When nickel palladium germanide (Ni₂Pd₄Ge₃) [No. 38] (+2% isotropic strain within the (001) plane) is calculated with MACE-MPA-0 (machine-learned potential), the strain-induced change in total energy is 4.667 meV atom⁻¹ and the mean in-plane stress (negative in compression) is 2.692 GPa.

We ran AM05 on YRu [Pm-3m] (-2.25% uniaxial strain along [111], other dimensions held) and found that its density of states N(E) averaged over approximately EF ± 0.2 eV is 0.849 states/eV per atom, its mean Fermi speed is 5.578 10⁵ m/s, its strain-induced change in total energy is 5.492 meV atom⁻¹ and its tension-positive uniaxial stress is -4.171 GPa.

We ran HSE06+BSE on γ-tellurium dioxide [No. 19] (+2% uniaxial deformation along [001], cell otherwise fixed) and found that its reflectance R at λ = 589 nm is 16.05 % and its real refractive index (589 nm) is 2.337. Experimentally, unstrained TeO2 (P41212) has a refractive index of 2.27 (at 633 nm).

When C₆H₁₀INO₂ [No. 2] is calculated with r²SCAN+D3(BJ), the volume per atom is 10.0 Å³/atom. In the lab, C6H10INO2 (P-1) shows a volume of 10.57 Å³/atom (293 K, diffraction).

When InSc2Al4N7 [R3m] is calculated with DFT-PBEsol, the ΔEf is -1.26 eV/atom.

When AsOF [No. 9] (+1% isotropic strain within the (100) plane) is calculated with PBEsol+D3, the electron effective mass m* is 0.85 m_e.

We ran r²SCAN+rVV10 on rhombohedral graphite (carbon) (+1% uniaxial deformation along [0001]) and found that its length of lattice vector a is 2.457 angstrom, its cell parameter along the c axis is 10.13 angstrom, its mass density is 2.260 g/cc, its mean nearest-neighbor separation is 1.419 angstrom, its shortest C–X distance (X in the first shell) is 1.419 angstrom and its longest center-to-vertex distance in the C coordination polyhedron is 1.419 angstrom. In experiments on unstrained C (graphite β, rhombohedral, R-3m), a = 2.461, c = 10.061 Å (hexagonal axes). In experiments on unstrained C (hex, P63/mmc), the density is 2.26 g/cm³.

When BaMg2La [Fm-3m] is calculated with SevenNet-0 (machine-learned potential), the bulk modulus K is 23 GPa.